Q: What does r2SCAN+rVV10 give for AgBiS2 in P4/mmm?
A: The magnetic moment is 0.00 μB/atom.

Q: What does DFT-r2SCAN give for rhombohedral Cs$_{9}$Pd$_{5}$C$_{5}$ in #148 (remark: the magnetic order is undecided)?
A: The magnetic moment is 0.05 μB/atom.

Q: What does DFT-r2SCAN give for monoclinic Al$_{3}$TeS$_{2}$ in #8?
A: The formation energy is -0.82 eV/atom.

Q: What does DFT-r2SCAN give for monoclinic Gd$_{3}$O(CO$_{3}$)$_{3}$(OH) in #5?
A: The shear modulus is 41 GPa and the Young's modulus is 107 GPa.

Q: What does r2SCAN+rVV10 give for MgSb2O6 in P-31m?
A: The volume is 11.5 Å³/atom.
In experiments on MgSb2O6 (P42/mnm), the volume is 10.97 Å³/atom (diffraction).

Q: What does DFT-r2SCAN give for the (21-30) surface of YHf2 in P6/mmm?
A: The work function is 3.58 eV.

Task: estimate the DFT-r2SCAN result for orthorhombic WCo$_{6}$Pt in #38.
Answer: density 12.83 g/cm³, energy above competing phases 185 meV/atom, cohesive energy 5.13 eV/atom and states at Fermi level 0.86 per eV per atom

Task: estimate the DFT-PBEsol result for orthorhombic Rh$_{3}$In$_{5}$AlTe in #42.
Answer: formation energy -0.41 eV/atom

Q: What does r2SCAN+rVV10 give for monoclinic NaLaSe$_{2}$ in #12?
A: The magnetic moment is 0.00 μB/atom.

Q: What does an optimally tuned hybrid with spin-orbit coupling give for tetragonal Cd$_{2}$ZnBeS$_{4}$ in #82?
A: The calculated band gap is 3.68 eV.

Task: estimate the DFT-r2SCAN result for the (011) surface of Ga2SiO4 in Pna21.
Answer: surface energy 0.66 J/m2

Q: What does DFT-HSE06 give for Pd6AsS in Pmc21?
A: The formation energy is -0.39 eV/atom.

Task: estimate the the study of adsorption in HSE06+D4 (starting from r2SCAN's structures) result for a triclinic BaAl$_{2}$HfO$_{6}$(001) slab in #2.
Answer: adsorption energy of F by HSE06+D4 2.35 eV

Task: estimate the r2SCAN+rVV10 result for LiAlZr6I12(4-3-11) in R-3.
Answer: surface energy 0.32 J/m2

Task: estimate the r2SCAN+rVV10 result for monoclinic NpTe$_{3}$ in #11.
Answer: calculated band gap 0.15 eV

Task: estimate the DFT-r2SCAN result for rhombohedral Zr$_{8}$W$_{16}$O$_{63}$Te in #146.
Answer: volume 17.8 Å³/atom